First-principles data

Calculations on Ta4AsP3 (space group C2) with PET-OMAD-S (machine-learned potential) yield a bulk modulus of 197 GPa.
With DFT (PBE), we obtain for WMo (space group Imma) a density of states within about 0.2 eV of the Fermi level of 0.525 states/eV per atom and a mean Fermi velocity of 7.105 10⁵ m/s.
Calculations on GeSiO4 (space group Pmn21) with HSE06@PBE yield a calculated smallest direct gap of 4.718 eV.
With DFT (r2SCAN), we obtain for As-site Si (SiAs) (next to 2 Ga and 2 In) in In3GaAs3Bi (space group Amm2) (1-in-12 replacement) a lattice constant a of 4.286 Å, a lattice constant b of 8.751 Å, a lattice constant c of 12.45 Å, a mean distance from the doped site to its 4 nearest neighbours of 2.549 Å and a change in volume per atom of -0.740 %.
Calculations on a neutral Li interstitial in WNbS2Se2 (space group P3m1) (24-atom cell) with PBE+D3(BJ) yield a largest shift of a host atom of 0.085 Å.
Calculations on Ge-site Ga (GaGe) in GeSi3C3Sn (space group P3m1) (1-in-4 replacement) with DFT (PBE) (remark: doubtful) yield a density of states within about 0.4 eV of the Fermi level of 0.133 states/eV per atom.
With DFT (PBEsol), we obtain for Mg2SnGeO6 (space group R3) (remark: doubtful: it includes the strain energy of another functional's geometry) an energy of mixing from MgSnO3 and MgGeO3 in the R-3 structure of 11.22 meV/atom.
Calculations on CdInAlO4 (space group R3m) with SevenNet-0+D3(BJ) (machine-learned potential) yield a shear modulus (Hill average) of 31.61 GPa, a Young's modulus (Hill average) of 88.77 GPa, an elastic constant C11 of 198.0 GPa, an elastic constant C12 of 117.2 GPa, an elastic constant C13 of 127.4 GPa and an elastic constant C33 of 263.0 GPa.
With DFT (PBE), we obtain for Hf3W3Sb2 (space group R32) a lattice constant a of 7.511 Å, a lattice constant c of 9.271 Å, a density of 14.63 g/cm³, a mean distance to the nearest neighbour of 2.736 Å and a mean distance from Sb to its 12 nearest neighbours of 2.977 Å.
Calculations on MoOSe (space group P213) with DFT (r2SCAN) yield a volume of 14.7 Å³/atom.
Calculations on Ca-site Lu (LuCa) in caesium calcium chloride (CsCaCl3) (space group Cmmm) (-1.5% biaxial strain in the (110) plane (indexed on the ordered cell), 1 in 6) with HSE06+D3(BJ)-ATM yield a calculated widest gap near the Fermi level of 6.316 eV, a calculated gap between filled and empty levels of 0.000 eV and a largest spin moment on one atom of 0.302 μB.
With DFT (r2SCAN), we obtain for the (010) face of Pt2GeSi (space group Pmc21) (thickness t = 6.1 Å) a density of states within about 0.2 eV of the Fermi level of 0.511 states/eV per atom.
Calculations on a neutral N vacancy (VN) (site 5 of 8) in Si5GeN8 (space group Pm) (cell size N_atoms = 28) with DFT (LDA) (remark: doubtful) yield a net spin moment of the cell of 0.167 μB and a largest spin moment on one atom of 0.056 μB.
With DFT (PBE), we obtain for NaCuO2 (space group C2/m) a lattice constant a of 6.665 Å, a lattice constant b of 2.771 Å, a lattice constant c of 6.121 Å, a density of 4.032 g/cm³, a mean distance to the nearest neighbour of 1.992 Å and a β of the conventional cell of 120.3 °. As measured, it has a = 6.351, b = 2.747, c = 6.103 Å (powder, time-of-flight neutron diffraction, on the paper's own axes).
With DFT (PBEsol), we obtain for the (100) face of HfTiN (space group Pmn21) (thickness t = 6.2 Å) a mean distance to the nearest neighbour of 2.023 Å, a distance between the film's outermost nuclei of 4.578 Å and a shortest distance between two atoms of 1.898 Å.
Calculations on Bi2InSbTe6 (space group Pm) with PBE+D3 yield a volume of 33.8 Å³/atom.
Calculations on YNbO4 (space group P21) with DFT (PBE) yield a calculated band gap of 2.84 eV. Measurements on YNbO4 (C2/c) find a band gap of 4.1 eV (powder, absorption edge and luminescence excitation).
Calculations on Y2Sc2In3N7 (space group Imm2) with DFT (PBEsol) yield a volume of 12.7 Å³/atom.
Calculations on Si-site Ga (GaSi) in beta-trisilicon tetranitride (space group P63/m) (1-in-12 replacement) with DFT (PBEsol) yield a lattice constant a of 7.681 Å, a lattice constant c of 2.930 Å, a mean distance from the doped site to its 4 nearest neighbours of 1.871 Å and a change in volume per atom of 2.193 %.
Calculations on Li2Sr2CTe (space group Pmn21) with DFT (LDA) yield a calculated band gap of 0.60 eV.
Calculations on TiNb2MoSi8 (space group C222) with r2SCAN+D3(BJ) yield a density of states within about 0.4 eV of the Fermi level of 0.341 states/eV per atom.
Calculations on S-site Cl (ClS) (4-fold site) in perovskite barium zirconium trisulfide (space group Pnma) (doped with 4.17% chlorine) with DFT (PBE) (remark: doubtful) yield a net spin moment of the cell of 0.210 μB and a largest spin moment on one atom of 0.035 μB.
Calculations on W2GeSi3 (space group Amm2) with PET-OMAD-S (machine-learned potential) yield a shear modulus (Hill average) of 161.3 GPa, a Young's modulus (Hill average) of 384.4 GPa, a Poisson's ratio (Hill average) of 0.192, a longitudinal speed of sound in a polycrystal of 6.331 km/s, a transverse speed of sound in a polycrystal of 3.910 km/s and an elastic Debye temperature of 535.8 K.
Calculations on ScVSi2 (space group Pmc21) with DFT (PBEsol) yield a formation energy of -0.61 eV/atom.
With DFT (PBEsol), we obtain for neutral Ni on the Si site (NiSi) (next to 1 Ni, 3 Pt and 5 Ti) in Ti2PtNiSi2 (space group Pmn21) (24-atom supercell, referenced to the pure elements) a formation energy of 2.22 eV.
Calculations on Si-site Ge (GeSi) in nickel disilicide (NiSi2) (space group Fm-3m) (1-in-16 replacement) with rSCAN (remark: doubtful: it includes the strain energy of another functional's geometry) yield a substitution energy of 0.50 eV.
Calculations on a 2D form of gallium monosulfide (GaS) (space group P-6m2) (4L) with DFT (LDA) yield an ionization energy of 5.74 eV. Experiment gives GaS (P63/mmc) an ionisation energy of 6.5 eV (ultraviolet photoemission in ultrahigh vacuum).
Calculations on a 2D form of TiZrPTe2 (space group R3m) (1L nanosheet) with LDA (VWN) yield a calculated band gap of 0.00 eV.
Calculations on Ga2AlNAs2 (space group I-4m2) with PET-OMat-S+D3(BJ) (machine-learned potential) yield a formation energy of -0.20 eV/atom.
Calculations on the (110) surface of Fe3NiB2 (space group Fmm2) (7.2 Å film) with DFT (PBEsol) yield a calculated band gap of 0.00 eV.
With DFT (PBE), we obtain for BaFe2Se3 (space group Pnma) (remark: not the ground state; doubtful: it includes the strain energy of another functional's geometry) a formation energy of -0.78 eV/atom.
With DFT (PBEsol), we obtain for the (0001) face of α-cobalt metal (space group P63/mmc) (thickness t = 9.9 Å) a mean distance to the nearest neighbour of 2.404 Å, a distance between the film's outermost nuclei of 7.848 Å and a shortest distance between two atoms of 2.393 Å.